Calculated properties

tellurium disulfide (TeS2) (P-3m1) was studied in rev-vdW-DF2, where its formation energy equals -0.05 eV/atom.
ZrSi2 (Cmcm) (+2.25% uniaxial strain along [100]) was studied in MACE-MPA-0 (machine-learned potential), where its volume equals 16.9 Å³/atom. As measured, unstrained ZrSi2 (Cmcm) has a volume of 16.79 Å³/atom (diffraction).
IrGe (P21/c) was studied in optB88-vdW, where its density of states within about 0.2 eV of the Fermi level equals 0.149 states/eV per atom.
MgPb3Se2Te2 (R3m) (-3% (10-10) biaxial strain) was studied in HSE06 hybrid DFT, where its lattice constant c equals 41.95 Å, its density equals 7.516 g/cm³, its mean distance to the nearest neighbour equals 2.933 Å, its shortest distance from Pb to its first shell of neighbours equals 2.941 Å, its longest distance from Pb to its first shell of neighbours equals 3.363 Å and its strain normal to the (10-10) plane equals 4.822 %.